PBEsol gives an isolated Ni impurity in tetragonal Ta [P4₂/mnm, No. 136] an E_sol(Ni_Ta) of -0.44 eV, a ΔH_sol(Ni on Ta site) at saturation of 0.33 eV and a relaxation volume of Ni on the Ta site of -8.6 Å3.

HSE06+D3 predicts that BiTeCl [P63mc] has a volume of 31.2 Å³ per atom.

r2SCAN+rVV10 predicts that Mg₂TeO₅ (101̄) [C2/c, No. 15] has a specific surface energy of 1.34 J m⁻².

HSE06 gives Sr₂Mn₂O₅ [Pbam, No. 55] a calculated band gap E_g of 3.14 eV.

r2SCAN predicts that Bi4RhGe5O18 [Pm] has a calculated band gap E_g of 0.96 eV.

r2SCAN gives CsSn₄O₈ [I4/m, No. 87] an E_f of -1.78 eV per atom.

the study of a defect (r2SCAN, against HSE06's band edges, with one trapped carrier's self-interaction removed) gives Li in an interstitial position (Liᵢ) in alpha-quartz SiO₂ a defect formation energy E_f (E_F at midgap, most favorable chemical potentials) of -0.39 eV and an interstitial formation energy at mid-gap (elemental reference) of -1.81 eV.

r2SCAN predicts that Rb₂LiPO₄ [Cmc2₁, No. 36] has a volume of 15.6 Å³ per atom. As measured, it has a volume of 15.45 Å³/atom (296 K, diffraction).

r2SCAN+rVV10 gives Sr₃In₈Sn₃ [Cm, No. 8] a volume of 28.7 Å³ per atom.

r2SCAN+rVV10 gives GaTeI [Pnma] an E_f of -0.49 eV per atom.

HSE06 gives Sr₃Ga₂O₆ [P2₁, No. 4] a calculated E_g^dir of 4.14 eV and a calculated energy gap including spin-orbit interaction of 4.12 eV.

r2SCAN predicts that Pa₃Pd₇P₄ [C2/m, No. 12] has a calculated band gap E_g of 0.00 eV.